Calculated properties

* indium monosulfide in No. 187, ultrathin sheet, 4 monolayers: PET-MAD-S 1.6+D3(BJ) (machine-learned potential) cleaving energy 0.31 J/m^2
* ordered In₀.₅Ga₀.₅P in No. 166, neutral gallium on the phosphorus site (Ga_P), 28-atom simulation cell, with respect to the elemental phases: DFT (PBE) (remark: doubtful: it includes the strain energy of another functional's geometry) defect formation energy -0.03 eV
* MnPtSb in F-43m, (110) surface, 6.5 Å film: DFT (PBE) (remark: doubtful) density of states within about 0.2 eV of the Fermi energy 0.302 states/eV per atom, spin polarisation near the Fermi level 48.00 %
* ordered LiAl₀.₅Ga₀.₅Te₂ in No. 82: DFT (PBEsol) E_form -0.62 eV/atom
* LuO₃Y in No. 10: vdW-DF directional harmonic mean hole mass ⟨1/mh*⟩⁻¹ 0.913 m_e
* tantalum nitride in No. 164, neutral nitrogen-site vacancy (V_N), 36-atom supercell, N-rich conditions: WC (remark: doubtful: it includes the strain energy of another functional's geometry) defect formation energy 4.58 eV
* Ga₄Na in No. 139, tungsten incorporated on the sodium sublattice (W_Na), 1 in every 5 substituted: DFT (PBE) density of states within about 0.4 eV of the Fermi energy 0.322 states/eV per atom
* cobalt in No. 225, (111) slab, d_slab = 14.0 Å: PET-OMat-S (machine-learned potential) surface energy γ 2.06 J/m^2; vs measured: Co (Fm-3m): mean surface energy 1.95 J/m² (solid-vapour, near melting point)
* cotunnite-type calcium hydride, (010) slab, d_slab = 7.1 Å: HSE06@PBE conduction band minimum below the vacuum level 0.84 eV
* bcc iron in No. 229, (110) slab, d_slab = 8.0 Å: DFT (PBEsol) (remark: doubtful: it includes the strain energy of another functional's geometry) surface energy γ 2.91 J/m^2; vs measured: Fe (Im-3m): mean surface energy 2 J/m²
* HfSSe in No. 156, ultrathin sheet, 3 monolayers: vdW-DF-cx (remark: doubtful) conduction band minimum below the vacuum level 4.97 eV
* CuPt-ordered In₀.₅Ga₀.₅As: HSEsol calculated widest gap in the density of states around EF 0.343 eV, calculated ε(lowest unoccupied) − ε(highest occupied) 0.343 eV; vs measured: In0.5Ga0.5As (alloy): band gap 0.8 eV (polycrystal, 100 K, direct, n = 5e16 to 2.5e18 cm-3, photoconductivity)
* NiPtZn₂ in No. 47: PET-OMat-S (machine-learned potential) shear modulus (VRH average) 62.18 GPa, Young's modulus (Voigt–Reuss–Hill average) 164.9 GPa
* N₃NbTa₂ in No. 174, bismuth incorporated on the tantalum sublattice (Bi_Ta) (3-fold site), 25% Bi substitution: DFT (PBEsol) density of states within about 0.4 eV of the Fermi energy 0.254 states/eV per atom
* InN₁₂Sc₂Y₉ in No. 12, neutral scandium on the yttrium site (Sc_Y) (site 2 of 4), 24-atom simulation cell, with respect to the elemental phases: PET-MAD-S 1.6+D3(BJ) (machine-learned potential) defect formation energy -0.10 eV
* silver cobalt oxide in No. 166, (11-20) slab, d_slab = 8.5 Å: r2SCAN meta-GGA conduction band minimum below the vacuum level 4.27 eV
* CGeSn₂ in No. 160, niobium incorporated on the tin sublattice (Nb_Sn) (3-fold site), 1 in every 14 substituted: DFT (PBEsol) substitution energy E_sub 0.04 eV
* silica in No. 46: HSE06@PBE calculated widest gap in the density of states around EF 7.399 eV, calculated ε(lowest unoccupied) − ε(highest occupied) 7.399 eV; vs measured: SiO2 (quartz, P3121): band gap 9.0 eV (approximate)
* ordered W₀.₅Mo₁.₅PtAg in No. 6, magnesium incorporated on the silver sublattice (Mg_Ag) (next to 2 Ag, 6 Mo and 4 Pt), 12.5% Mg substitution: r2SCAN meta-GGA density of states within about 0.4 eV of the Fermi energy 0.753 states/eV per atom
* AlCu in No. 187, (11-20) slab, d_slab = 4.1 Å: vdW-DF-cx (remark: doubtful: it includes the strain energy of another functional's geometry) surface energy γ 1.71 J/m^2
* ordered Sn₀.₇₅Ge₀.₂₅S₂ in No. 10: PBE+D3(BJ) directional harmonic mean hole mass ⟨1/mh*⟩⁻¹ 0.772 m_e
* monoclinic NiP2 in C2/c, (001) surface, 14.5 Å film: r2SCAN meta-GGA surface energy γ 1.84 J/m^2
* yttrium hexaboride in No. 221, (111) slab, d_slab = 11.7 Å: PBE+rVV10L density of states within about 0.2 eV of the Fermi energy 0.118 states/eV per atom
* ordered CuIn₀.₅Ga₀.₅O₂ in No. 164: DFT (PBEsol) cell parameter a 3.129 Å, c lattice constant 11.52 Å, density ρ 6.384 g/cm^3, mean nearest-neighbour (NN) spacing 1.896 Å, shortest interatomic contact 1.831 Å
* cerium tritelluride in No. 63, ultrathin sheet, 1-layer: PBE+D3(BJ) cleaving energy 0.53 J/m^2
* barium manganate(V) in No. 166, neutral oxygen-site vacancy (V_O) (5-fold site), 26-atom supercell: r2SCAN meta-GGA (remark: doubtful: two programs disagree under PBEsol) largest local magnetic moment (spin contribution) 3.250 μB
* SrLi4CTe in R3m, (11-20) surface, 10.6 Å film: DFT (PBEsol) (remark: doubtful: the gap is so narrow that the bands may be crossed or inverted) calculated direct gap Eg,dir 0.149 eV
* alpha-germanium monosulfide: HSE06@PBE calculated bandgap 1.62 eV; vs measured: band gap 1.8 eV (orthorhombic)
* CoFe, (100) slab, film thickness ~8 Å: PBE+rVV10L (remark: doubtful) spin polarisation near the Fermi level -64.83 %
* AlAs₂K₂Na in No. 72, (010) slab, d_slab = 15.1 Å: HSE06@PBE ionization energy 2.39 eV
* lithium iodate in No. 173, neutral lithium-site vacancy (V_Li), 30-atom supercell: BLYP calculated widest gap in the density of states around EF 3.415 eV, calculated ε(lowest unoccupied) − ε(highest occupied) 0.000 eV; vs measured: undoped LiIO3 (P63): band gap 4.37 eV (room-temperature experimental gap)
* body-centered cubic molybdenum, (001) slab, d_slab = 15.8 Å: r2SCAN meta-GGA density of states within about 0.2 eV of the Fermi energy 0.826 states/eV per atom